DFT results

When CdC2O4 in P21/c is calculated with r2SCAN+rVV10, the V/N is 11.4 Å3/atom. In experiments on CdC2O4 (P21/c), the volume is 11.66 Å³/atom (293 K, diffraction). We ran r2SCAN+rVV10 on Cd8K16OTe15 in Pmc21, #26 and found that its V/N is 36.9 Å3/atom. We ran r2SCAN on Mn3Nb8O16 in Pmna, #53 and found that its V/N is 12.1 Å3/atom. We ran r2SCAN+rVV10 on N4Sr3W in Pmn21, #31 and found that its V/N is 19.2 Å3/atom. We ran r2SCAN on ordered Hf0.5Ti0.5Ru in Fm-3m, #225 and found that its V/N is 15.7 Å3/atom. When KNdO8W2 in I-4, #82 is calculated with r2SCAN, the V/N is 14.4 Å3/atom. Experiment gives KNdO8W2 (C2/m) a volume of 13.91 Å³/atom (diffraction). We ran r2SCAN+U on KCu2ScAl2Si2O12 in P-1 and found that its V/N is 12.5 Å3/atom. We ran r2SCAN+rVV10 on BiCsLi2 in Pmmn, #59 and found that its V/N is 32.9 Å3/atom.